First-principles data

HSEsol+SOC run on BaIrPdIn2 (100) surface [P4/nmm, No. 129], film thickness 7.0 Å finished: N(E) within ~0.2 eV of EF = 0.558 states/eV per atom
HSE06 run on Mg4In5Ga, (001) film, about 14 Å thick (on the ordered crystal's own axes), with Hg for the outermost In (remark: doubtful) finished: N(E) within ~0.2 eV of EF = 0.370 states/eV per atom
HSE06 run on Ta3S4 (0001) surface [P63/m, No. 176], film thickness 8.3 Å finished: N(E) within ~0.2 eV of EF = 0.378 states/eV per atom
PBEsol run on MnAg3Se4 (100) surface [I-42m, No. 121], film thickness 11.7 Å finished: N(E) within ~0.2 eV of EF = 0.367 states/eV per atom, spin polarization near the Fermi level = 56.30 %, largest atomic spin magnetic moment = 2.738 Bohr magnetons
mBEEF run on MgNbZn2 [P4/mmm, No. 123] finished: N(E) within ~0.2 eV of EF = 0.300 states/eV per atom, average vF = 5.743 10⁵ m/s
N12 run on Y6Rh5Cu (010) surface [Cmmm, No. 65], film thickness 21.5 Å finished: N(E) within ~0.2 eV of EF = 0.590 states/eV per atom
LDA run on ScCoNiGe2 (100) surface [I-4m2, No. 119], film thickness 7.6 Å finished: N(E) within ~0.2 eV of EF = 0.611 states/eV per atom, largest atomic spin magnetic moment = 0.001 Bohr magnetons
HSE12s run on Hf4NbC2N3 [Cm, No. 8] finished: N(E) within ~0.2 eV of EF = 0.236 states/eV per atom
PBEsol+SOC run on CoNi [C2/m, No. 12] finished: N(E) within ~0.2 eV of EF = 1.086 states/eV per atom, largest atomic spin magnetic moment = 1.640 Bohr magnetons, maximum absolute local orbital moment = 0.068 Bohr magnetons; vs experimental value: CoNi (alloy, Fm-3m): ordered moment 1.8 μB (for Co, neutron diffuse scattering)
rVV10 run on ZrVTe4 [P2/m, No. 10], 2D sheet, 1-layer-thick film (remark: doubtful) finished: N(E) within ~0.2 eV of EF = 0.589 states/eV per atom, spin polarization near the Fermi level = 64.54 %
PBEsol run on HgBiAs [P3m1], (11-20) surface, 10.2 Å film finished: N(E) within ~0.2 eV of EF = 0.116 states/eV per atom
LDA run on MgSc2Ni (110) surface [P4/mmm, No. 123], film thickness 9.0 Å finished: N(E) within ~0.2 eV of EF = 0.980 states/eV per atom
HSE06 run on Zr4CN3 [P-3m1, No. 164] finished: N(E) within ~0.2 eV of EF = 0.218 states/eV per atom
r2SCAN+SOC run on Hf4AuZnN2 [P-6m2], (11-20) surface, 4.8 Å film finished: N(E) within ~0.2 eV of EF = 0.621 states/eV per atom
rev-vdW-DF2 run on Ta3W2Mo2 [P-1], (100) surface, 8.1 Å film finished: N(E) within ~0.2 eV of EF = 0.807 states/eV per atom
HSE12s run on BaSrBiF2 [I4mm] finished: N(E) within ~0.2 eV of EF = 0.143 states/eV per atom